DFT results

According to hybrid DFT (HSE06), tetragonal Bi2PrO4Br (#123) (fixed PrBi2O4I cell) has a largest local spin magnetic moment μ_spin of 1.924 μB.
According to DFT (r2SCAN), Fe2Cr2O7 (C2/m) has a largest local spin magnetic moment μ_spin of 3.690 μB.
At the DFT-PBE level, tetragonal Cr4ScAs2 (#136) shows a largest local spin magnetic moment μ_spin of 0.000 μB.
At the PBEsol+U level, monoclinic ZnMnCd2Te4 (#8) shows a largest local spin magnetic moment μ_spin of 4.472 μB.
At the hybrid DFT (HSE06) level, monoclinic Co3RuN (#5) shows a largest local spin magnetic moment μ_spin of 2.084 μB.
At the PBE+U level, monoclinic Fe2RbCs5O5 (#8) shows a largest local spin magnetic moment μ_spin of 3.660 μB.
At the revPBE level, tetragonal NbVO4 (#115) (at 6 gigapascals) shows a largest local spin magnetic moment μ_spin of 1.680 μB.
According to DFT-PBEsol, tetragonal AlFeBi2O6 (#123) (at 6 gigapascals) (remark: doubtful) has a largest local spin magnetic moment μ_spin of 1.820 μB.
At the DFT (r2SCAN) level, LiNiInF6 (P-31c) shows a largest local spin magnetic moment μ_spin of 1.780 μB.
At the PBE+U level, monoclinic Ag2Gd2Ge3 (#11) shows a largest local spin magnetic moment μ_spin of 6.950 μB.
Measurements on unstrained FeF3 (Fd-3m) find an ordered moment of 3.32 μB (for Fe, by neutron scattering). According to DFT (r2SCAN), FeF3 (Pm-3m) (+0.8% biaxial strain in the (001) plane) has a largest local spin magnetic moment μ_spin of 4.353 μB, a strain-induced change in total energy of 1.254 meV atom⁻¹ and an average in-plane stress (σ_xx + σ_yy)/2 (tensile > 0) of 2.309 GPa.
According to DFT-PBE, orthorhombic Ni2Y3GeSi (#57) has a largest local spin magnetic moment μ_spin of 0.000 μB.
According to LDA+U, rhombohedral Fe4NiMgO8 (#160) (under biaxial strain of -2.4% in the (0001) plane) (remark: not the ground state) has a largest local spin magnetic moment μ_spin of 4.188 μB.
Experiment gives MnGa4 (Im-3m) an ordered moment of 0.8 μB (for Mn, at 1.5 K, by neutron powder diffraction, on a polycrystal). At the DFT-PBE level, MnGa4 (Im-3m) (-2% uniaxial strain along [110]) shows a largest local spin magnetic moment μ_spin of 1.173 μB, a strain-induced change in total energy of 3.341 meV atom⁻¹ and a uniaxial stress (tension positive) of -3.068 GPa.
According to DFT (r2SCAN), RbCrW2O8 (P-3m1) has a largest local spin magnetic moment μ_spin of 2.810 μB.
At the mBJ level, tetragonal AlCeSrO4 (#107) shows a largest local spin magnetic moment μ_spin of 0.841 μB.
Measurements on MnO (R-3m) find an ordered moment of 4.7 μB (NaCl type, rhombohedrally distorted, for Mn). According to DFT-PBEsol, MnO (R-3m) has a largest local spin magnetic moment μ_spin of 4.250 μB.
At the PBE+U level, trigonal Cr2Mo4ScO17 (#164) shows a largest local spin magnetic moment μ_spin of 2.620 μB.
At the DFT (r2SCAN) level, LuCr3B4O12 (R32) shows a largest local spin magnetic moment μ_spin of 2.890 μB.
At the r²SCANh level, monoclinic VLi2O3 (#9) (ferromagnetic (100) planes stacked antiferromagnetically) shows a largest local spin magnetic moment μ_spin of 0.788 μB.
According to hybrid DFT (HSE06), a 2D form of vanadium(IV) selenide (fixed MoSe2 cell) has a largest local spin magnetic moment μ_spin of 1.296 μB.
When ScFeO3 (R3c) at ambient pressure is measured, the ordered moment is 3.71 μB (for Fe, roughly, at 5 K). According to DFT-PBEsol, rhombohedral ScFeO3 (#155) (at 4 gigapascals) has a largest local spin magnetic moment μ_spin of 3.412 μB.
At the DFT (r2SCAN) level, orthorhombic FeHgNa2F7 (#46) shows a largest local spin magnetic moment μ_spin of 4.280 μB.
According to DFT-PBEsol, orthorhombic VTi3O8 (#21) (-3% uniaxial strain parallel to [100]) has a largest local spin magnetic moment μ_spin of 0.840 μB, a strain-induced change in total energy of 5.210 meV atom⁻¹ and a uniaxial stress (tension positive) of -4.800 GPa.